Computed values

| Crystal | Space group | Theory | Result | expt. |
|---|---|---|---|---|
| Fe2TiV3(PO4)6 | P1 | r2SCAN+U | spontaneous magnetization 0.35 T | - |
| Cs2Rb3ReO6 | C2/m | r2SCAN meta-GGA | splitting of the top two valence bands 0.01 eV | - |
| titanium trisulfide | Cmcm | r2SCAN+rVV10 | mh* (∥ a) 0.44 m_0; hole effective mass along the c axis 0.70 m_0; mh* (∥ b) 2.6 m_0 | TiS3 (P21/m): hole mass 0.37 m_e (along a, nano-ARPES) |
| AuKNpS3 | Cmcm | r2SCAN+rVV10 | centre of gravity of the occupied Np 5f states with respect to the top of the valence band -0.74 eV; S 3p electron count per atom (filled states) 4.6; centre of gravity of the occupied S 3p states with respect to the top of the valence band -2.60 eV | - |
| MnO7P2 | P-1 | r2SCAN+U | DOS effective mass md* of the conduction band 9.3 m_0; 300 K effective density of conduction-band states NC 7.1e+20 cm⁻³; energy difference from the first conduction band to the next with the same spin 0.00 eV; ΔE from CBM to opposite-spin CBM 0.80 eV; mh 4.8 m_0; density of states effective mass of holes 4.9 m_0 | - |
| cuprous chromite | R-3m | r2SCAN+U | TCW -42 K | Curie-Weiss temperature -211 K (for Cr) |
| AsF6Rb3 | R3 | HSE06 hybrid DFT | calculated smallest direct band-gap energy Eg,dir 6.46 eV; calculated energy gap including spin-orbit interaction 6.44 eV | - |
| Ca2BrCl3 | R-3m | r2SCAN+rVV10 | conduction-band effective mass 0.86 m_0 | - |
| Zr3Ni3As4 | I-43d | r2SCAN meta-GGA | splitting of the top two valence bands 0.00 eV | - |
| KRa2BiO5 | Immm | r2SCAN meta-GGA | hole effective mass along the c axis 2.9 m_0; mh* (∥ a) 3.1 m_0; mh* (∥ b) 4.4 m_0 | - |
| wöhlerite (Ca4FNa2NbO17Si4Zr) | - | r2SCAN meta-GGA | splitting of the top two valence bands 0.00 eV | - |
| K2Na2Sm4Nb2O13 | C2/c | r2SCAN meta-GGA | splitting of the top two valence bands 0.00 eV | - |